When MgSn2ZnO4 in Pmm2 is calculated with rev-vdW-DF2, the length of lattice vector a is 5.519 Å, the lattice parameter b is 5.536 Å, the unit-cell parameter c is 4.777 Å, the crystallographic density D_x is 4.450 g/cm3 and the mean nearest-neighbour distance is 2.061 Å.
We ran DFT (r2SCAN) on L12 VPd3 and found that its length of lattice vector a is 3.877 Å, its crystallographic density D_x is 10.55 g/cm3, its mean nearest-neighbour distance is 2.741 Å, its shortest V–neighbor distance in the first coordination shell is 2.741 Å and its distance from vanadium to the furthest atom in its first coordination sphere is 2.741 Å.
When Pb2Cd2SeTe3 in Pmm2 is calculated with DFT (r2SCAN), the length of lattice vector a is 4.384 Å, the lattice parameter b is 6.276 Å, the unit-cell parameter c is 8.769 Å, the crystallographic density D_x is 7.577 g/cm3 and the mean nearest-neighbour distance is 3.019 Å.
We ran hybrid DFT (HSE06) on BaZnO2 in P3121 and found that its length of lattice vector a is 5.892 Å, its unit-cell parameter c is 6.736 Å, its crystallographic density D_x is 5.775 g/cm3 and its mean nearest-neighbour distance is 2.112 Å. In experiments on it, a = 5.927, c = 6.707 Å (diffraction).
We ran DFT (r2SCAN) on CaFe2C2 in I4/mmm (2 GPa) and found that its length of lattice vector a is 3.453 Å, its unit-cell parameter c is 9.719 Å, its crystallographic density D_x is 5.038 g/cm3, its mean nearest-neighbour distance is 2.105 Å, its shortest Ca–neighbor distance in the first coordination shell is 2.946 Å and its distance from calcium to the furthest atom in its first coordination sphere is 3.453 Å.
We ran DFT (r2SCAN) on Zr4C2NO in R-3m and found that its length of lattice vector a is 3.286 Å, its unit-cell parameter c is 32.40 Å, its crystallographic density D_x is 6.889 g/cm3 and its mean nearest-neighbour distance is 2.305 Å.
When HfZrPdS6 in P1 ((010) in-plane biaxial strain of -1%) is calculated with HSE06+D3, the length of lattice vector a is 3.391 Å, the lattice parameter b is 6.086 Å, the unit-cell parameter c is 9.788 Å, the crystallographic density D_x is 5.011 g/cm3, the mean nearest-neighbour distance is 2.314 Å and the shortest Pd–neighbor distance in the first coordination shell is 2.322 Å.
We ran DFT (r2SCAN) on Cu4AlGa3O8 in P1 and found that its length of lattice vector a is 5.321 Å, its lattice parameter b is 5.396 Å, its unit-cell parameter c is 6.474 Å, its crystallographic density D_x is 5.524 g/cm3 and its mean nearest-neighbour distance is 1.856 Å.